formula & symmetry & system & functional & remark & result & expt. \\
\hline
ScGaAlN$_3$ & P3m1 & +0.5% uniaxial deformation along [1$\bar{1}$00] & DFT (PBEsol) & - & atomic volume 9.7 A^3/atom & - \\
MgZr$_3$N & Pmmm & -3.6% uniaxial deformation along [100] & DFT (r2SCAN) & - & average DOS within approximately ±0.2 eV of the Fermi level 0.619 states/eV per atom; strain energy per atom 16.06 meV atom⁻¹; σ (uniaxial, tension positive) -7.144 GPa & - \\
Ag$_2$Sc$_2$S$_3$Se & C2 & - & DFT (r2SCAN) & - & atomic volume 25.0 A^3/atom & - \\
MgCdZnO$_3$ & P3m1 & - & DFT (PBEsol) & - & C$_{33}$ 221.6 GPa; C$_{44}$ 20.28 GPa; ν (Hill average) 0.389; longitudinal sound velocity v$_l$ (polycrystalline) 5.483 km/s; transverse sound velocity v$_t$ of the polycrystalline aggregate 2.337 km/s; elastic Debye temperature θ$_D$ 332.6 K & - \\
copper(I) tetracyanoborate & P$\bar{4}$3m & -4.5% uniaxial deformation along [001] & MACE-MPA-0 (machine-learned potential) & - & strain energy per atom 0.733 meV atom⁻¹; σ (uniaxial, tension positive) -0.308 GPa & - \\
Sn$_4$GeSi$_3$ & R3m & applied [1$\bar{1}$00]–[0001] shear of +6.75% & SCAN+rVV10 & - & average DOS within approximately ±0.2 eV of the Fermi level 0.194 states/eV per atom & - \\
Sr$_4$AsBiO & I4mm & - & PET-MAD-S 1.6 (machine-learned potential) & - & arithmetic mean of the Voigt and Reuss shear moduli 29.11 GPa; E$_{VRH}$ 70.02 GPa; C$_{11}$ 84.64 GPa; C$_{12}$ 20.93 GPa; C$_{13}$ 17.80 GPa; C$_{33}$ 72.23 GPa & - \\
Ti$_5$Si & R32 & - & hybrid DFT (HSE06) & - & lowest optical phonon frequency at Γ (imaginary shown as negative) 131.7 cm-1 & - \\
Na$_4$KH$_5$ & R$\bar{3}$m & - & SCAN+rVV10 & - & calculated minimum direct band gap 4.054 eV & - \\
Mg$_4$HgSTe$_4$ & R3m & at the lattice parameters of Cd$_4$HgSTe$_4$ & PET-OMAD-S (machine-learned potential) & - & lowest optical phonon frequency at Γ (imaginary shown as negative) 18.30 cm-1 & - \\
ZrNi$_2$Si$_2$ & I4/mmm & - & PET-OMAD-S (machine-learned potential) & - & arithmetic mean of the Voigt and Reuss shear moduli 66.92 GPa; E$_{VRH}$ 177.2 GPa; C$_{11}$ 231.1 GPa; C$_{12}$ 105.7 GPa; C$_{13}$ 148.1 GPa; C$_{33}$ 259.2 GPa & - \\
strontium hafnate & Imma & at the lattice parameters of SrPtO$_3$ & DFT (LDA) & - & calculated E$_g$ 3.88 eV & unstrained SrHfO3 (cubic perovskite, Pm-3m): band gap = 6.1 eV \\
In3BP3As & Amm2 & - & GFN1-xTB (tight binding) & without LO-TO splitting & highest optical phonon frequency at Γ 503 cm-1 & - \\
CaMnBr6 & C2 & - & TASK & - & largest local magnetic moment (spin contribution) 3.613 Bohr magnetons & - \\
K$_2$TeBr$_4$I$_2$ & I4/m & +3% biaxial strain in (001), no Poisson relaxation & DFT (r2SCAN) & - & lowest optical phonon frequency at Γ (imaginary shown as negative) 14.20 cm-1; relative permittivity ε$_r$ (electronic contribution, averaged over directions) 3.818; static refractive index n(0) averaged over directions 1.954; n$_e$ − n$_o$ 0.165 & - \\
Mg$_3$Hf$_2$ZrIr$_3$Al$_3$ & Imm2 & - & DFT (r2SCAN) & doubtful & CBM effective mass 1.26 m0 & - \\
Ga$_2$TeSe & R$\bar{3}$m & - & DFT (PBEsol) & - & calculated E$_g$ 0.00 eV & GaTe0.5Se0.5 (alloy, monoclinic, C2/m): band gap = 1.8 eV (nanostructure, photoluminescence) \\
Ga2Al3P2Bi3 & R3m & - & PET-MAD-S 1.6 (machine-learned potential) & - & ΔE$_f$ -0.15 eV atom⁻¹ & - \\
cubic spinel cadmium indate & - & - & mBEEF & - & ΔE$_f$ -1.67 eV atom⁻¹ & - \\
manganese gallate & I$\bar{4}$ & - & DFT (r2SCAN) & - & CBM effective mass 0.30 m0 & - \\
MoSi2-type Ti2Pd & I4/mmm & -2.25% uniaxial strain along [100] & r2SCAN+SOC & - & average DOS within approximately ±0.2 eV of the Fermi level 0.622 states/eV per atom; Fermi velocity averaged over the Fermi surface 4.215 10⁵ m/s; strain energy per atom 4.153 meV atom⁻¹; σ (uniaxial, tension positive) -3.465 GPa & - \\
CoPt2Ni & P2/m & +1.2% biaxial strain in the (001) plane & WC & - & magnetic moment per atom 0.81 μB per atom & - \\
InAuSn & F$\bar{4}$3m & - & hybrid DFT (HSE06) & - & lowest optical phonon frequency at Γ (imaginary shown as negative) 110.6 cm-1 & - \\
GaAl3B2As6 & P3m1 & - & r2SCAN+D3(BJ) & - & atomic volume 19.5 A^3/atom & - \\